Calculated properties

Crystal, Symmetry, Case, Method, Remark, Result, experiment
ScNbCo4, F-43m, -, LDA, -, mean density of states in a window of roughly ±0.2 eV centred on EF 1.293 states/eV per atom, -
MgCd2ZnS4, P-42m, -, LDA, -, hole eff. mass (directional harmonic avg.) 0.352 mₑ, -
In2Ga4P3Sb3, P3m1, -, PBEsol, -, V/N 26.0 Å³ per atom, -
Y2O2Se, P-3m1, (0001) plane strained biaxially by +2.4%, LDA (VWN), -, computed minimum direct band gap 2.406 eV, -
chalcopyrite CuBS2, -, (100) plane strained biaxially by +1.5%, r²SCAN-L, -, V/N 14.4 Å³ per atom, -
TiAl3-type TaPt3, -, -, HSE06, -, mean density of states in a window of roughly ±0.2 eV centred on EF 0.268 states/eV per atom; avg. Fermi velocity vF 7.113 10⁵ m/s; G_Hill 125.1 GPa; Young's modulus E in the Hill approximation 328.7 GPa; stiffness matrix element C11 401.2 GPa; stiffness matrix element C12 245.2 GPa, -
Al2CS, P-4m2, -, r2SCAN, -, computed minimum direct band gap 1.760 eV, -
CsK2Tl2H5, C2/m, -, HSE06, -, heat of formation 0.07 eV/atom, -
Y2ScAg3, P4/mmm, -, PET-OMAD-S (machine-learned potential), -, wavenumber of the lowest-lying optical phonon at the Brillouin zone centre (negative if imaginary) 67.30 1/cm, -
SrAl2S4, I422, -1.6% biaxial strain in the (110) plane, PBEsol+D3(BJ), -, wavenumber of the lowest-lying optical phonon at the Brillouin zone centre (negative if imaginary) 49.74 1/cm, -
antiperovskite Ti3InN, -, (001) plane strained biaxially by -2%, PET-OMat-S (machine-learned potential), -, elastic strain energy 6.028 meV/atom; mean in-plane normal stress in the tension-positive convention -3.384 GPa, -
Sr2Ni2Ru2Si3Ge, C2, (001) plane strained biaxially by +1.5%, PBEsol+DMFT, -, highest long-lived on-site d-electron moment in the paramagnetic (PM) phase 0.064 Bohr magnetons; largest instantaneous d-electron local moment 1.412 Bohr magnetons; mass enhancement factor 1.111, -
Zr3Cu2, I4/mmm, -, PET-OMat-S (machine-learned potential), -, heat of formation -0.11 eV/atom, -
MgCdZnTeSe2, C2, -, PBEsol, -, V/N 27.4 Å³ per atom, -
HfTiSi2C4, P3m1, -, PBEsol, without LO-TO splitting, maximum zone-center phonon frequency (no LO-TO splitting) 813 1/cm, -
CaZrPt2, P4/mmm, -, MS0, -, heat of formation -1.00 eV/atom, -
orthorhombic SnS, Pnma, (010) plane strained biaxially by -3.6%, MACE-MPA-0 (machine-learned potential), -, V/N 24.9 Å³ per atom, unstrained SnS (Pnma): volume = 24.19 Å³/atom (diffraction)
MgCdTe2, Amm2, -, rev-vdW-DF2, -, heat of formation -0.58 eV/atom, -
Rb3YI6, R-3, -, HSE06, -, wavenumber of the lowest-lying optical phonon at the Brillouin zone centre (negative if imaginary) 27.61 1/cm, -
TiNi5, Cmmm, -, PBEsol, without LO-TO splitting, maximum zone-center phonon frequency (no LO-TO splitting) 282 1/cm, -
Sn2Si5Ge, Pm, -, HSE06, -, heat of formation 0.14 eV/atom, -
Sn5Ge4Si, Imm2, pressure: 6 GPa, r2SCAN, -, wavenumber of the lowest-lying optical phonon at the Brillouin zone centre (negative if imaginary) 27.32 1/cm, -
Pb4GeTe5, Immm, lattice parameters set to Pb4SnTe5 values, r2SCAN, -, computed minimum direct band gap 0.810 eV, -
MgHg5Se4Te2, P3m1, -2% biaxial strain in the (0001) plane, LC-ωPBE, -, computed Eg 4.09 eV, -
Mg2Pb3, R-3m, +1.2% shear strain between [0001] and [11-20], PBEsol, -, wavenumber of the lowest-lying optical phonon at the Brillouin zone centre (negative if imaginary) 16.18 1/cm, -
Sr2Ta2O7, C2/m, -, HSE06, -, computed Eg 6.15 eV, Sr2Ta2O7 (Cmcm): band gap = 4.5 eV
LaYO3, P-3m1, at 5 GPa, r2SCAN, -, lattice parameter along the a axis 3.771 Å; lattice constant c 11.72 Å; volumetric mass density 6.343 g/cm^3; mean nearest-neighbour (NN) spacing 2.327 Å; minimum distance from O to its nearest neighbors 2.239 Å; maximum distance from O to its first-shell neighbors 3.109 Å, -
PtNi2Al, I-4m2, -, EAM (force field), -, V/N 12.9 Å³ per atom, -
CsKSe, P42/mmc, -, PET-OMat-S (machine-learned potential), -, "stiffness matrix element C44 1.86 GPa; Poisson's ratio (Hill) 0.371; speed of sound (longitudinal, polycrystalline) 2.515 km s⁻¹; speed of sound (shear waves, polycrystal) 1.140 km s⁻¹; Debye temperature from elastic constants 106.8 K", -
Ba4TeO3, Pm-3m, -, PBEsol, -, "speed of sound (shear waves, polycrystal) 2.305 km s⁻¹; Debye temperature from elastic constants 251.7 K", -
CoNiGe2Si2, R-3m, -, PBEsol, -, mean density of states in a window of roughly ±0.2 eV centred on EF 0.205 states/eV per atom; G_Hill 62.92 GPa; Young's modulus E in the Hill approximation 166.0 GPa; stiffness matrix element C11 249.0 GPa; stiffness matrix element C12 109.1 GPa; stiffness matrix element C13 103.0 GPa, -
NbNi3, Pm-3n, -, HISS, -, V/N 12.0 Å³ per atom, NbNi3 (Pmmn): volume = 12.44 Å³/atom (diffraction)